First-principles data

r2SCAN meta-GGA gives NbVO5 [Pmn21] a minimum optical phonon frequency ω_min at the Γ point (imaginary modes negative) of 39.76 cm-1, an average ε_∞ of 5.063 and a n_avg (long-wavelength limit, mean over directions) of 2.250.

HISS gives Cd2HgMgTe4 [Pmm2] an incompressibility of 42 GPa.

WC predicts that CoNi3Cu2Sn2 [Fmmm] has a calculated energy band gap of 0.00 eV.

HSE06 hybrid DFT predicts that ZnPd5As [P4/mmm] (remark: without LO-TO splitting) has a highest Γ-point phonon frequency of 242 cm-1.

optB88-vdW predicts that NaTlCdSe2 [C2/m] (keeping the NaTlCdTe2 lattice) has a calculated smallest valence-to-conduction band gap at the same k-point of 1.039 eV.

BEEF-vdW predicts that PtAu5 [C2/m] has a density of states within about 0.2 eV of the Fermi energy of 0.346 states/eV per atom.

r2SCAN0 gives Sc2InAlN4 [Cmmm] (-1% biaxial strain in the (100) plane) a calculated smallest valence-to-conduction band gap at the same k-point of 3.019 eV.

DFT (PBEsol) predicts that Mn3Co4Sn [I4/mmm] (remark: without LO-TO splitting) has a highest Γ-point phonon frequency of 292 cm-1.

rVV10 gives Ge3Bi2Se2Te4 [R3m] a volume of 30.5 Å3/atom.

TASK gives B3As2Sb [P3m1] (biaxial ε_∥ = -0.75%, (10-10) plane) a calculated energy band gap of 0.94 eV.

r2SCAN meta-GGA gives Zn3CdSSe2Te [P1] (-0.8% [001] uniaxial strain) a low-frequency dielectric constant of 10.0.

HSE06 hybrid DFT predicts that Nb4VCrMn6 [I4/mmm] has a density of states within about 0.4 eV of the Fermi energy of 0.388 states/eV per atom and a maximum phonon frequency at Γ (simulation cell) of 330.4 cm-1.

GAM predicts that AgCuAl2 [Pmmm] has an enthalpy of formation of 0.00 eV per atom.

PET-MAD-S 1.6 (machine-learned potential) gives Y2SbTe [R-3m] an enthalpy of formation of -1.52 eV per atom.

DFT (PBEsol) predicts that Na4BaP2 [R-3m] (remark: doubtful) has an average ε_∞ of 8.568 and a n_avg (long-wavelength limit, mean over directions) of 2.927.

r2SCAN+D3(BJ) predicts that orthorhombic copper germanium selenide [Imm2] (+1% equibiaxial strain in (001), other strain components zero) has a density of states within about 0.2 eV of the Fermi energy of 0.137 states/eV per atom.

DFT (PBEsol) gives Ga5AlN6 [C222] a calculated energy band gap of 2.07 eV.

HSE06 hybrid DFT predicts that Ta4Cr [R-3m] has a minimum optical phonon frequency ω_min at the Γ point (imaginary modes negative) of 124.1 cm-1.

rVV10 gives Sn4S2TeSe [Pm] a conduction-band effective mass of 0.25 m_0.

HSE06 hybrid DFT gives BaAu2GeTe4 [I222] a calculated energy band gap of 0.58 eV.

HSE06 hybrid DFT gives InGa3AlAs2Sb3 [Cm] (4.5 GPa) (remark: without LO-TO splitting) a highest Γ-point phonon frequency of 357 cm-1.

evGW@r2SCAN predicts that Cs2Rb2AuBr3 [Cmmm] has a calculated energy band gap of 6.24 eV.

HSE06 hybrid DFT gives Hf2NiSi2 [Immm] a calculated energy band gap of 0.00 eV.

DFT (PBEsol) predicts that Ba3Bi2O8 [R-3m] has a volume of 18.2 Å3/atom.

PET-OMat-S+D3(BJ) (machine-learned potential) predicts that CsSiS3 [P-1] (remark: without LO-TO splitting) has a highest Γ-point phonon frequency of 555 cm-1.

optPBE-vdW predicts that MgPtIn [F-43m] has an enthalpy of formation of -0.61 eV per atom.

HSE06 hybrid DFT gives AlAsO4 [Fd-3m] a maximum phonon frequency at Γ (simulation cell) of 1039 cm-1.

BLYP+D3(BJ) predicts that SrCa3SiGeO8 [C2] has an enthalpy of formation of -3.13 eV per atom.

r2SCAN-L gives 3R-copper indium oxide (+0.5% [0001] uniaxial strain) a volume of 13.9 Å3/atom. In experiments on unstrained CuInO2 (R-3m), the volume is 13.60 Å³/atom (diffraction).

DFT (PBEsol) predicts that HfV3P2 [I4mm] (biaxial ε_∥ = -1.5%, (110) plane) has a density of states within about 0.2 eV of the Fermi energy of 0.771 states/eV per atom, an energy difference ΔE with respect to the unstrained lattice of 9.581 meV atom⁻¹ and a mean biaxial stress (tension positive) of -7.711 GPa.

optB88-vdW predicts that Ag4TiTe4 [I-42m] has a m_h* (harmonic average over directions) of 0.769 m_0.

HSE06 hybrid DFT predicts that Ta2VSiC4 [P3m1] has an enthalpy of formation of 0.02 eV per atom.